Simulation summary

tetragonal bismuth oxychloride; BEEF-vdW; a 3.939 Å; lattice parameter c 8.073 Å; vs measured: a = 3.883, c = 7.347 Å (tetragonal)
PrLuSe3 [Cmcm]; PBE; volume 27 Å^3/atom; vs measured: volume = 25.67 Å³/atom (193 K, diffraction)
monoclinic lanthanum phosphate; rev-vdW-DF2; polycrystalline shear modulus G 52.6 GPa; E_iso 137 GPa; isotropic Poisson's ratio 0.299; second-order elastic constant C11 244 GPa; second-order elastic constant C12 70.0 GPa; second-order elastic constant C13 67.3 GPa; vs measured: shear modulus = 52 GPa (monazite), Young's modulus = 133 GPa (monazite), Poisson's ratio = 0.28 (monazite)
NiTa2O6 [P42/mnm]; RPBE; volume 12 Å^3/atom; vs measured: volume = 11.33 Å³/atom (diffraction)
zinc-blende magnesium sulfide; r2SCAN+D3; formation energy from the elements -1.7 eV per atom; vs measured: MgS (Fm-3m): formation enthalpy = -346 kJ/mol (298.15 K)
NaLuS2 [R-3m]; SCAN; formation energy from the elements -2.1 eV per atom
orthorhombic La₃Ni [Pnma]; r²SCAN; net spin moment 0.1 μB/atom
Y₃Sc₂Al₃O₁₂ garnet; LDA; formation energy from the elements -3.8 eV per atom